Computed values

With optB86b-vdW, we obtain for Al2NP (R3m) ((0001)-plane biaxial strain: -1.5%) a volume per atom of 14.8 A^3/atom.

With DFT (r2SCAN), we obtain for wurtzite CuI (P63mc) a volume per atom of 27.7 A^3/atom. In the lab, CuI (P63mc) shows a volume of 28.51 Å³/atom (diffraction).

Calculations on MnCoPd3Ni3 (P-4m2) (under uniaxial strain of -2% in the [001] direction) with DFT-PBEsol yield an average DOS within approximately ±0.2 eV of the Fermi level of 1.103 states/eV per atom, a spin polarisation in the vicinity of the Fermi level of -68.87 %, a largest on-site spin moment of 3.679 μB, a strain energy per atom of 2.337 meV per atom and a σ_uniaxial (tensile > 0) of -2.990 GPa.

Calculations on Co4GeSi3 (Pmc2_1) with SevenNet-0 (machine-learned potential) yield an incompressibility of 176 GPa.

With PBE+D3(BJ), we obtain for ZrPtS4 (P2/m) (+2% axial strain along [010] at fixed cross-section) an average nearest-neighbor distance of 2.455 Å, a d_min(S–first shell) of 2.432 Å and a longest S bond length in the first coordination shell of 2.568 Å.

With DFT-PBE, we obtain for Ge2COS (Cc) (-0.75% biaxial strain in the (001) plane) a calculated lowest direct bandgap of 1.660 eV.

Calculations on PbVH8 (Amm2) with DFT-PBE (remark: not the ground state) yield a magnetic moment per atom of 0.29 Bohr magnetons per atom.

With PBEsol+U, we obtain for Ba2TiPbO6 (P4mm) an effective mass of electrons of 0.43 m_0.